DFT-r2SCAN gives a neutral vacancy on the Sn sublattice (VSn) (6-fold site) in γ-tritin tetranitride (calculated in a cell of 28 atoms) (remark: doubtful) a largest single-site spin moment (m<sub>max</sub>) of 0.547 μB.
DFT-PBE predicts that Cd<sub>3</sub>MnS<sub>4</sub> (#121) has a largest single-site spin moment (m<sub>max</sub>) of 4.070 μB.
PBE+D3(BJ) predicts that neutral As on the Ga site (AsGa) (site 3 of 3) in Ga<sub>5</sub>AlAs<sub>6</sub> (#146) (calculated in a cell of 48 atoms) has a largest single-site spin moment (m<sub>max</sub>) of 0.000 μB.
DFT (LDA) gives LuFeNiB<sub>2</sub>C (#119) a largest single-site spin moment (m<sub>max</sub>) of 0.401 μB and an excess enthalpy over a mechanical mixture of I4/mmm LuNi<sub>2</sub>B<sub>2</sub>C and I4/mmm LuFe<sub>2</sub>B<sub>2</sub>C of 14.68 meV atom⁻¹.
DFT (LDA) gives Bi substituting for Sn in ilmenite-type ZnSnO3 (R-3) (1 in 8) a largest single-site spin moment (m<sub>max</sub>) of 0.190 μB.
DFT-PBE predicts that neutral Ga on the P site (GaP) in ordered Al<sub>0.5</sub>Ga<sub>0.5</sub>P (#115) (calculated in a cell of 32 atoms) has a largest single-site spin moment (m<sub>max</sub>) of 0.314 μB.
DFT-HSE06 gives a sheet of MnPS3 (remark: not the ground state) a largest single-site spin moment (m<sub>max</sub>) of 4.454 μB.
DFT-PBE gives a MnZnOS(11-20) slab (#156) (5.5 Å thick film) a largest single-site spin moment (m<sub>max</sub>) of 4.280 μB.
HSE03 predicts that KLaFeTaO<sub>6</sub> (#99) (remark: not the ground state) has a largest single-site spin moment (m<sub>max</sub>) of 4.021 μB.
PBE+U gives NiWO4 (P2/c) a largest single-site spin moment (m<sub>max</sub>) of 1.720 μB. As measured, it has an ordered moment of 2.25 μB (for Ni, by neutron diffraction, on a single crystal).
DFT-PBEsol gives ferrous aluminate (#141) a largest single-site spin moment (m<sub>max</sub>) of 3.450 μB.
DFT-HSE06 gives HfNbTi<sub>2</sub>O<sub>8</sub> (#35) a largest single-site spin moment (m<sub>max</sub>) of 0.289 μB.
DFT-PBE predicts that a neutral vacancy on the I sublattice (VI) in CsCl-type caesium iodide (calculated in a cell of 32 atoms) has a largest single-site spin moment (m<sub>max</sub>) of 0.005 μB.
PBE+D3(BJ) predicts that MnBi<sub>2</sub>Te<sub>4</sub> (#166) has a largest single-site spin moment (m<sub>max</sub>) of 4.170 μB. In experiments on it, the ordered moment is 4.04 μB (for Mn, 10 K, neutron powder diffraction).
optB88-vdW gives Cd<sub>3</sub>CoSe<sub>2</sub>S<sub>2</sub> (#38) a largest single-site spin moment (m<sub>max</sub>) of 2.424 μB.
PBE+U gives ordered Ba<sub>0.5</sub>Sr<sub>0.5</sub>MnO<sub>3</sub> (#187) (remark: not the ground state) a largest single-site spin moment (m<sub>max</sub>) of 3.001 μB.
mBJ gives Pb replacing In (PbIn) (site 2 of 3) in Sc<sub>2</sub>In<sub>3</sub>AlN<sub>6</sub> (#6) (1/6 substitution) a largest single-site spin moment (m<sub>max</sub>) of 0.188 μB.
DFT-PBE gives a manganese ditelluride(001) slab (#205) (6.7 Å thick film) a largest single-site spin moment (m<sub>max</sub>) of 3.423 μB.
DFT-PBE gives TiRuGe<sub>2</sub>O<sub>8</sub> (#44) (remark: doubtful) a largest single-site spin moment (m<sub>max</sub>) of 1.370 μB.
DFT-PBEsol predicts that a neutral W vacancy in Li2SnWO6 (R3) (40-atom cell) has a largest single-site spin moment (m<sub>max</sub>) of 0.692 μB.
LAK predicts that EuVSe4 (I41/amd) has a largest single-site spin moment (m<sub>max</sub>) of 6.206 μB.
DFT-PBEsol predicts that N substituting for O (site 3 of 6) in MgZn5O6 (P3m1) (16.7% N) (remark: doubtful) has a largest single-site spin moment (m<sub>max</sub>) of 0.591 μB.
DFT (LDA) predicts that a sheet of CrBr3 (R-3) (1 layer) has a largest single-site spin moment (m<sub>max</sub>) of 2.889 μB.
DFT-PBE gives HfVO<sub>4</sub> (#31) a largest single-site spin moment (m<sub>max</sub>) of 0.785 μB.